Computed values

* trigonal CaCd2P2 in P-3m1, #164: PET-MAD-S 1.6 (machine-learned potential) volume 22.4 Å^3/atom [lab value: volume 22.28 Å³/atom (diffraction)]